Simulation summary

We ran DFT-HSE06 on a neutral P-on-As antisite in Ga4PAs2Sb (P-42m) (32-atom cell) and found that its calculated max. energy gap near E$_{F}$ is 0.868 eV and its calculated ε(lowest unoccupied) − ε(highest occupied) is 0.868 eV.
We ran EV93 on Ge$_{4}$SSe$_{3}$ (Pc) and found that its calculated max. energy gap near E$_{F}$ is 1.131 eV and its calculated ε(lowest unoccupied) − ε(highest occupied) is 1.131 eV. Experimentally, GeS0.25Se0.75 (alloy, Pnma) has a band gap of 1.27 eV (nanostructure, diffuse reflectance).
We ran DFT-HSE06 on Cd substituting for Ga (site 1 of 2) in BaGa4O7 (Pmn21) (1 in 16) and found that its calculated max. energy gap near E$_{F}$ is 2.321 eV, its calculated ε(lowest unoccupied) − ε(highest occupied) is 1.939 eV, its total spin magnetic moment of the cell is 1 Bohr magnetons and its largest on-site spin moment is 0.763 Bohr magnetons.
We ran DFT (LDA) on Br$_{\mathrm{Cl}}$ in RhTe$_{6}$Cl$_{3}$ (R-3c) (1 in 12) and found that its calculated max. energy gap near E$_{F}$ is 1.014 eV and its calculated ε(lowest unoccupied) − ε(highest occupied) is 1.014 eV.
We ran DFT (LDA) on neutral O$_{\mathrm{i}}$ in YZnAsO (R-3m) (32-atom cell) and found that its calculated max. energy gap near E$_{F}$ is 0.491 eV and its calculated ε(lowest unoccupied) − ε(highest occupied) is 0.491 eV. As measured, undoped YZnAsO (P4/nmm) has a band gap of 1.9 eV (optical).
When Pb substituting for Sn (site 2 of 2) in MgGeSn2O6 (R3) (1 in 8) is calculated with GW (G0W0 from HSE06), the calculated max. energy gap near E$_{F}$ is 2.611 eV and the calculated ε(lowest unoccupied) − ε(highest occupied) is 2.611 eV.
We ran DFT-HSE06 on Cd$_{\mathrm{In}}$ in indium gallium aluminum nitride InGa$_{2}$Al$_{5}$N$_{8}$ (P3m1) (1 in 4) and found that its calculated max. energy gap near E$_{F}$ is 2.400 eV and its calculated ε(lowest unoccupied) − ε(highest occupied) is 0.000 eV.
When As$_{\mathrm{P}}$ in wurtzite-derived Mg$_{2}$PN$_{3}$ (8.33% As) is calculated with DD-r²SCANH, the calculated max. energy gap near E$_{F}$ is 6.067 eV and the calculated ε(lowest unoccupied) − ε(highest occupied) is 6.067 eV. Experimentally, undoped Mg2PN3 (Cmc21) has an optical gap of 5.0 eV (at an unstated temperature, by diffuse reflectance spectroscopy).